DFT-PBEsol predicts that Cd<sub>3</sub>Be<sub>3</sub>SSe<sub>5</sub> (P3m1) has a lowest optical-branch frequency at the BZ center (negative for an imaginary mode) of 24.67 cm^-1. DFT-r2SCAN gives NbN (Fm-3m) a Poisson's ratio (Voigt–Reuss–Hill average) of 0.329, an aggregate compressional wave velocity V<sub>P</sub> of 7.723 km/s, a polycrystalline shear wave velocity of 3.902 km/s and a Debye temperature Θ<sub>D</sub> from the average sound velocity of 590.5 K. Measurements on it find a Poisson's ratio of 0.26 (sound velocity) and a Debye temperature of 363 K (calorimetric, heat capacity). Measurements on NbN (hexagonal epsilon-NbN, P63/mmc) find a longitudinal speed of sound of 8.77 km/s (ceramic, 300 K, ultrasonic interferometry) and a transverse speed of sound of 4.91 km/s (ceramic, 300 K, ultrasonic interferometry). DFT-PBE gives PdNi<sub>3</sub> (C2/m) a magnetization M of 0.58 Bohr magnetons per atom. Measurements on Ni0.75Pd0.25 (alloy, Fm-3m) find a saturation moment per atom of 0.59 μB. DFT-PBE predicts that ScGaAl<sub>2</sub>O<sub>6</sub> (R3) has a cell volume per atom of 9.9 Å3/atom. DFT-PBE predicts that Cr (Im-3m) (remark: doubtful) has a DOS near E<sub>F</sub> (about ±0.2 eV) of 0.709 states/eV per atom, a mean Fermi velocity ⟨v<sub>F</sub>⟩ of 5.225 10⁵ m/s, a Hill-averaged shear modulus G<sub>H</sub> of 126.5 GPa, an E<sub>VRH</sub> of 326.6 GPa, an elastic modulus C<sub>11</sub> of 496.3 GPa and an elastic modulus C<sub>12</sub> of 142.7 GPa. As measured, it has a shear modulus of 115.3 GPa (bcc), a Young's modulus of 279 GPa (bcc), a C11 of 346 GPa (single crystal) and a C12 of 67.8 GPa (bcc, single crystal, 298 K). MACE-MPA-0 (machine-learned potential) predicts that Ru<sub>2</sub>CO (P-6m2) (remark: without LO-TO splitting) has a top zone-centre optical mode of 510 cm^-1. DFT-PBE predicts that tetragonal HoFe4Ge2 (holmium iron germanide) (P4_2/mnm, no. 136) has a cell volume per atom of 14.1 Å3/atom. rSCAN gives NiP (Cmcm) a DOS near E<sub>F</sub> (about ±0.2 eV) of 0.388 states/eV per atom and a mean Fermi velocity ⟨v<sub>F</sub>⟩ of 6.933 10⁵ m/s. PBE+D3(BJ) predicts that HfZrS<sub>4</sub> (P-3m1) (+2.4% (0001) biaxial strain) has a cell volume per atom of 22.5 Å3/atom. LAK gives MgGeNP (P3m1) (under uniaxial strain of +2% in the [11-20] direction, other dimensions fixed) a m<sub>h</sub>* (harmonic average over directions) of 0.392 m0. DFT-PBEsol predicts that Ti<sub>2</sub>Ta<sub>2</sub>NbVC<sub>6</sub> (Amm2) (ε_[001] = -3%, uniaxial) has a DOS near E<sub>F</sub> (about ±0.4 eV) of 0.376 states/eV per atom, a strain-induced change in total energy of 19.91 meV/atom and a σ (uniaxial, tension positive) of -21.65 GPa. DFT-PBE predicts that W<sub>2</sub>MoO<sub>9</sub> (Cmmm) (remark: doubtful: it includes the strain energy of another functional's geometry) has a formation enthalpy of -2.06 eV/atom. DFT-PBE predicts that HfC (P63mc) (-1.5% biaxial strain in the (0001) plane, other dimensions held) (remark: without LO-TO splitting) has a top zone-centre optical mode of 673 cm^-1. DFT-PBE predicts that Fe<sub>2</sub>PI (R-3m) has a mass density of 6.398 g/cm^3, an average nearest-neighbor distance of 2.468 Å, a cell parameter a of 3.689 Å, a c of 17.81 Å and a mean distance between the iron site and the 3 closest atoms of 2.284 Å. HSE06@PBE predicts that Cd<sub>2</sub>Sn<sub>3</sub>O<sub>8</sub> (C2/m) (at the lattice parameters of Zn<sub>2</sub>Sn<sub>3</sub>O<sub>8</sub>) has a calculated direct band gap of 3.091 eV. CHGNet 0.3.0 (machine-learned potential) gives W3Mo2Si10 (Fmmm) a cell volume per atom of 13.6 Å3/atom.